PBEsol run on rutile osmium dioxide (remark: without LO-TO splitting) finished: maximum zone-center phonon frequency (no LO-TO splitting) = 733 cm^-1; vs lab value: highest zone-centre phonon 726 cm⁻¹ (single crystal, polarized Raman)
LDA run on Janus SnSSe in P3m1 (remark: without LO-TO splitting) finished: maximum zone-center phonon frequency (no LO-TO splitting) = 306 cm^-1
PBEsol run on ordered Ga0.25Al0.75N in P-4m2, +3% strain along the [001] axis, no transverse cell relaxation (remark: without LO-TO splitting) finished: maximum zone-center phonon frequency (no LO-TO splitting) = 797 cm^-1
PET-OMAD-S (machine-learned potential) run on tetragonal palladium oxide (remark: without LO-TO splitting) finished: maximum zone-center phonon frequency (no LO-TO splitting) = 623 cm^-1; vs lab value: highest zone-centre phonon 651 cm⁻¹ (B1g, highest of Raman-active modes only, Raman scattering)
r²SCAN run on InAg in P-3m1 (remark: without LO-TO splitting) finished: maximum zone-center phonon frequency (no LO-TO splitting) = 152 cm^-1
EAM (force field) run on Cu2AlTi in P4mm (remark: without LO-TO splitting) finished: maximum zone-center phonon frequency (no LO-TO splitting) = 278 cm^-1
PBEsol run on Heusler AlPd2Hf (remark: without LO-TO splitting) finished: maximum zone-center phonon frequency (no LO-TO splitting) = 242 cm^-1
PBEsol run on In2GaN3 in P-3m1, +2% biaxial strain in the (0001) plane (remark: without LO-TO splitting) finished: maximum zone-center phonon frequency (no LO-TO splitting) = 533 cm^-1